First-principles data

## Al3PAsSb (P3m1)
PBEsol results
mass density: 3.564 g/cm3
average nearest-neighbour interatomic distance: 2.448 Å
lattice parameter along the a axis: 4.072 Å
c lattice constant: 10.01 Å
mean Al-site bond distance (CN = 4): 2.500 Å

## rhombohedral CdZn$_4$Se$_5$ (R3m), biaxial ε$_∥$ = -1.5%, (0001) plane
PBEsol results
mean atomic volume: 23.0 Å³ per atom

## trigonal GeSi$_7$C$_8$ (P3m1), -1.5% [0001] uniaxial strain
HSE06@PBE results
theoretical direct gap E$_g$,dir: 4.373 eV

## face-centered cubic Pt
PBE results
bulk modulus B$_0$: 249 GPa
lab value: bulk modulus = 278.3 GPa (300 K)

## hexagonal ScIn$_2$P$_2$Bi (P$\bar{6}$m2)
rSCAN results
theoretical bandgap energy: 0.00 eV

## pyrite-type NiS$_2$ (Pa$\bar{3}$), biaxial ε$_∥$ = +1%, (001) plane
PBEsol results
mean atomic volume: 14.2 Å³ per atom
lab value: unstrained NiS2 (Pa-3): volume = 15.24 Å³/atom (135 K, diffraction)

## tetragonal Pb$_2$ZrTiO$_6$ (P4mm)
PBEsol results
lattice parameter along the a axis: 5.629 Å
c lattice constant: 4.271 Å
mass density: 7.968 g/cm3
average nearest-neighbour interatomic distance: 2.035 Å
shortest Zr–neighbor distance in the first coordination shell: 1.979 Å
d$_{max}$ from Zr to its first coordination shell: 2.292 Å

## orthorhombic Al$_4$GeSiS$_{10}$ (Pmn2$_1$), biaxial ε$_∥$ = -0.8%, (001) plane
PET-OMat-S (machine-learned potential) results
strain energy E$_s$: 0.898 meV atom⁻¹
⟨σ$_∥$⟩ (tension positive): -0.819 GPa